- orthorhombic barium orthosilicate: LDA calculated E_gap 4.7 eV
- AgCoY4 (No. 15), (010) surface plane, 12.1 Å film: HSE06 calculated E_gap 0.0 eV
- W3MoCr2 (P4/mmm), (110) surface, 4.3 Å film: BLYP calculated E_gap 0.0 eV
- VMg2I6 (No. 12), atomically thin sheet, 1 layer: HSE12 calculated E_gap 4.5 eV
- Al4Ni3Rh (No. 123): HSE06 calculated E_gap 0.0 eV
- CrSbS3 (chromium antimony trisulfide) (No. 62), (001) surface plane, 12.5 Å film: mBEEF calculated E_gap 1.3 eV; vs expt.: bulk CrSbS3 (Pnma): band gap = 0.9 eV (resistivity against temperature)
- Si4CGe3 (No. 8): PBEsol calculated E_gap 0.0 eV
- Ga2ScN3 (No. 36): r²SCAN+D3(BJ)-ATM+SOC calculated E_gap 2.9 eV
- FeMoV2 (No. 225), (110) surface plane, 6.2 Å film: HSE06 calculated E_gap 0.0 eV
- In3PtIr2Mg3 (No. 189): r²SCAN calculated E_gap 0.0 eV
- IrAsSe (No. 198): SCAN0 calculated E_gap 3.0 eV
- MgSrGe3 (No. 63): TASK calculated E_gap 0.0 eV
- Sn3Cu2, (0001)-oriented film, about 13 Å thick, with Al for the outermost Sn: MVS calculated E_gap 0.0 eV
- AlCoTi (No. 63), (001) surface plane, 10.0 Å film: r²SCAN calculated E_gap 0.0 eV
- Cu2DySi2 (No. 139), (100) surface plane, 3.9 Å film: PBEsol+SOC calculated E_gap 0.0 eV
- CsSrCl3 (P4/mbm), (100) surface, 11.6 Å film: HSE12s calculated E_gap 6.0 eV
- AlCuNiZr (No. 187), (11-20) surface plane, 4.1 Å film: HSE06 calculated E_gap 0.0 eV
- SnAgAu4 (No. 12): N12 calculated E_gap 0.0 eV
- Al2GaNiPd2Hf3, (010)-oriented film, about 12 Å thick ({10-10} on the underlying hexagonal axes), with Cu for the outermost Pd: PBEsol calculated E_gap 0.0 eV
- GaFeV, (110)-oriented film, about 10 Å thick: HSE06 calculated E_gap 0.0 eV
- NbMn4P2 (P42/mnm): PBEsol+DMFT calculated E_gap 0.0 eV
- SrGeN2 (P21/c), (001) surface, 10.5 Å film: HSE12s+SOC calculated E_gap 2.5 eV
- CsBrF6 (R-3): HSE06 calculated E_gap 5.4 eV
- La3NOS2 (No. 12), (100) surface plane, 7.8 Å film: HSE06 calculated E_gap 2.0 eV
- ordered CsSnBiI1.5Br4.5 (No. 1): r²SCAN calculated E_gap 2.7 eV
- Y2PdSe (R-3m), (11-20) surface, 3.9 Å film: TM calculated E_gap 0.0 eV
- AlTiN (No. 119): HSEsol calculated E_gap 0.0 eV
- GaInCdGeN4 (No. 82): GW (G0W0 from PBEsol) calculated E_gap 1.4 eV
- Zn7S3Se4 (No. 44): HSE06 calculated E_gap 2.6 eV
- RhIr2Fe (No. 25), (110) surface plane, 8.7 Å film: r²SCAN (remark: not the ground state) calculated E_gap 0.0 eV
- rock-salt niobium carbide: PBEsol+DMFT calculated E_gap 0.0 eV; vs expt.: band gap = 0 eV (NaCl type, a metal, no gap)
- ordered HgSe0.2Te0.8 (No. 82): HSE12s calculated E_gap 0.0 eV